- gallium monosulfide, 2D sheet: MACE-MPA-0 (machine-learned potential) min. optical phonon freq. at Γ (imag. as negative) 73.19 1/cm
- Li₂P₂Te₃S₃ (Cm): DFT (PBE) density ρ 3.138 g/cm^3, average distance from each atom to its closest neighbor 2.355 Å, lattice parameter along the a axis 10.37 Å, b-axis lattice constant 9.232 Å, c 7.355 Å, conventional unit cell angle β 123.5 deg
- NbTa₃S₈ (Pmm2): PBE+D3(BJ) lattice parameter along the a axis 3.299 Å, b-axis lattice constant 11.66 Å, c 5.724 Å, density ρ 6.732 g/cm^3, average distance from each atom to its closest neighbor 2.463 Å, minimum distance from Ta to its nearest neighbors 2.455 Å
- 3R β-diindium triselenide: DFT-LDA volume 24.0 Å3/atom; vs measured: volume 27.85 Å³/atom (diffraction)